Calculated properties

Formula, Space group, System, Functional, Remark, Result, experiment
InAg2Au, "Fm-3m, #225", at 12 GPa, SCAN, -, electronic DOS in a window of about ±0.2 eV centered on the Fermi energy 0.242 states/eV per atom; Fermi velocity averaged over the Fermi surface 14.42 10⁵ m/s, -
Ge2SiC, "P3m1, #156", at 4 GPa, DFT-PBE, -, electronic DOS in a window of about ±0.2 eV centered on the Fermi energy 0.281 states/eV per atom, -
InV2Nb, "Ama2, #40", -, DFT-PBEsol, -, electronic DOS in a window of about ±0.2 eV centered on the Fermi energy 1.298 states/eV per atom, -
D022 vanadium trialuminide, -, +1.2% biaxial strain in the (001) plane, DFT (LDA), -, electronic DOS in a window of about ±0.2 eV centered on the Fermi energy 0.257 states/eV per atom; Fermi velocity averaged over the Fermi surface 1.962 10⁵ m/s; E_strained − E_unstrained 4.068 meV per atom; half-trace of the in-plane stress tensor (compression negative) 3.792 GPa, -
IrRu, "P4/mmm, #123", -, DFT-PBE, -, electronic DOS in a window of about ±0.2 eV centered on the Fermi energy 0.893 states/eV per atom; Fermi velocity averaged over the Fermi surface 7.067 10⁵ m/s, -
NaCl-type indium monotelluride, -, "+1% biaxial strain in the (001) plane, other dimensions held", revPBE, -, electronic DOS in a window of about ±0.2 eV centered on the Fermi energy 0.445 states/eV per atom, -
manganese monosilicide, "P63/mmc, #194", started as NiAs type, DFT (LDA), -, electronic DOS in a window of about ±0.2 eV centered on the Fermi energy 0.956 states/eV per atom; Fermi velocity averaged over the Fermi surface 2.880 10⁵ m/s; largest single-site spin moment (m_max) 0.000 μB, "MnSi (P213): ordered moment 0.4 μB (for Mn, roughly, in the limit of 0 K)"
NiPdSi, "P3m1, #156", +1% uniaxial strain along [1-100], DFT-r2SCAN, doubtful: it relaxed to a cell whose proportions differ from the given one's by over 8%, electronic DOS in a window of about ±0.2 eV centered on the Fermi energy 0.394 states/eV per atom; E_strained − E_unstrained 0.525 meV per atom; uniaxial tensile stress (negative in compression) 1.347 GPa, -